* 1T-tin(IV) selenide, biaxially strained by -1.2% in the (0001) plane: PBE0 calculated direct band gap 2.442 eV; vs experiment: unstrained SnSe2 (CdI2 type, P-3m1): smallest direct gap = 1.97 eV (single crystal, 77 K, allowed direct transitions, optical absorption edge)
* ordered Hf0.5Zr0.5O2 (P-3m1, no. 164): PET-OMat-S+D3(BJ) (machine-learned potential) volume 13.8 Å3/atom
* PbSnO3 (Amm2): PBE crystal density 8.643 g cm⁻³, mean nearest-neighbor separation 2.127 Å, a 4.130 Å, lattice constant b 5.868 Å, unit-cell parameter c 5.929 Å, ⟨d⟩ from the Sn site to its 4 NNs 2.063 Å; vs experiment: PbSnO3 (phase not stated): density = 8.1 g/cm³
* Cd3 Sb2 (Pn-3m, no. 224): r2SCAN volume 30.9 Å3/atom
* Co1 Ru1 (R-3m, no. 166): RPBE (remark: not the ground state) total magnetic moment per atom 0.65 Bohr magnetons per atom
* Al1 B3 N4 (P-4m2, no. 115): SCAN electron band mass 0.46 mₑ
* Co1 Ni2 (P-3m1, no. 164): PBEsol volume 10.4 Å3/atom
* Mn5 Mo1 O8 (C2, no. 5): r2SCAN largest single-site spin moment (m_max) 4.530 μB
* quartz-type gallium orthophosphate: LDA lowest optical phonon frequency at Γ (imaginary shown as negative) 48.85 cm-1, ε∞ (isotropic average) 2.781, long-wavelength index of refraction (isotropic average) 1.668, extraordinary minus ordinary refractive index 0.020; vs experiment: electronic permittivity = 2.57 (optical), refractive index = 1.603 (quartz type, at 589 nm)
* B1 N4 Sb2 Y1 (Cm, no. 8), at p = 6 GPa: r²SCAN+rVV10 calculated direct band gap 0.884 eV
* Mo1 S2 Se2 W1 (P3m1, no. 156), +3% equibiaxial strain in (0001), other strain components zero: PBE+D3(BJ) calculated direct band gap 1.156 eV; vs experiment: Mo1 S2 Se2 W1 (alloy, P63/mmc): optical gap = 1.74 eV (nanostructure, UV-Vis absorbance)
* Ba3 O9 Sn2 Zr1 (P4/mmm, no. 123), at p = 4 GPa: PBEsol volume 14.0 Å3/atom
* HgMnHfF7 (Cmcm): r2SCAN largest single-site spin moment (m_max) 4.600 μB
* ordered Mo0.25W0.75S2 (R3m, no. 160): PBE+D3(BJ) ε(0) 12.2
* Hf1 N3 Zr2 (P-3m1, no. 164): LAK DOS near EF (about ±0.2 eV) 0.295 states/eV per atom
* B1 hafnium mononitride: LDA volume 11.1 Å3/atom; vs experiment: volume = 11.53 Å³/atom (diffraction)